Calculated properties

Crystal	Space group	experimental value	Theory	V/N [Å³ per atom]
tetragonal SrMgSiSe₄	I4̄	-	DFT-PBE	27.6
triclinic Fe₃O₂F₅	P1̄	-	r²SCAN+U	11.3
monoclinic CrTc₂O₈	C2/m	-	r²SCAN+rVV10	13.4
CsLiPtSe3	C2/m	-	DFT-PBE	28.1
tetragonal ZrTa₇NbS	P4/nmm	-	DFT-PBE	18.5
monoclinic HgCN₂	P2₁/c	volume = 15.25 Å³/atom (diffraction)	r²SCAN+D4	15.3
triclinic Gd₂Pt₁₂B₅	P1	-	DFT-r2SCAN	14.7
monoclinic AlSbTe	C2/m	-	r²SCANh	35.8
tetragonal AgInTe₂	I4₁/amd	AgInTe2 (I-42d): volume = 33.02 Å³/atom (diffraction)	DFT-r2SCAN	27.3
K2FeCl6	Fm-3m	-	DFT-PBE	26.7
CdTe	Fddd	CdTe (F-43m): volume = 34.01 Å³/atom (diffraction)	DFT-PBE	47.5
orthorhombic BiOF	Imm2	BiOF (P4/nmm): volume = 14.66 Å³/atom (diffraction)	DFT-PBE	16.4
Rb3GdO3	Cmcm	-	DFT-r2SCAN	24.4
anti-K2NiF4-type K₄OBr₂	-	volume = 31.25 Å³/atom (diffraction)	r²SCAN+rVV10	30.4
tetragonal U₄Ge₂C₃	P4/mmm	-	DFT-PBE	16.9
RbEuCl3	Pnma	-	DFT-r2SCAN	33.0
Na2CN2	Fdd2	-	r²SCAN+rVV10	14.2
orthorhombic Sc₂TaReC₄	Immm	-	DFT-PBE	11.4
hexagonal FeVO₃	P6₃/mmc	-	r²SCAN+rVV10	10.4
tetragonal ThNi₈Si₅	I4/mcm	-	DFT-r2SCAN	12.3
orthorhombic AlOF	Pmn2₁	-	DFT-PBE	11.0
orthorhombic CsSb₂F₇	Fmm2	CsSb2F7 (C2/c): volume = 18.57 Å³/atom (diffraction)	DFT-r2SCAN	19.9
orthorhombic TlCu₂GaSe₄	Pmn2₁	-	DFT-r2SCAN	23.7
orthorhombic Na₂C₂O₅	Amm2	-	DFT-HSE06	12.2
monoclinic LaOsSn	C2/m	-	DFT-r2SCAN	24.6
tetragonal Ag₂HgO₂	P4₃2₁2	volume = 16.05 Å³/atom (diffraction)	r²SCAN+rVV10	15.7
Eu2CuBe3Ge4	P-4m2	-	DFT-r2SCAN	16.6
rhombohedral ZrNi₂ZnSb₂	R3m	-	DFT-r2SCAN	18.2
rhombohedral Hf₅Sn₂Se₁₂	R3̄m	-	r²SCAN+rVV10	26.4
Lu2Hf2O7	P1	-	DFT-HSE06	12.5
tetragonal CrSbO₄	I4₁md	-	r²SCAN+U	10.8
orthorhombic TaPtB	Cmcm	-	DFT-PBE	12.8